In the lab, FePd3 (Pm-3m) shows a saturation moment per atom of 1.1 μB (magnetic induction). At the HISS level, FePd3 (space group P4/mmm) shows a magnetization M of 0.06 μ_B/atom.

At the LDA level, Ta2Mn3Al (space group #123) ((110) plane strained biaxially by -1.2%) shows a magnetization M of 0.26 μ_B/atom.

According to PBEsol, Co3Al4 (space group I4/mmm) (+1.5% biaxial strain in the (001) plane, other dimensions held) has a magnetization M of 0.35 μ_B/atom.

Experiment gives unstrained DyAgCu4 (AuBe5 type, F-43m) a saturation moment per atom of 1.47 μB (polycrystal, 4.2 K, extrapolated to infinite field, Faraday magnetization). According to HISS, DyAgCu4 (space group #216) (lattice parameters set to UAgCu4 values) (remark: doubtful: the run may have ended in a false, metastable or unconverged electronic or spin state) has a magnetization M of 0.78 μ_B/atom.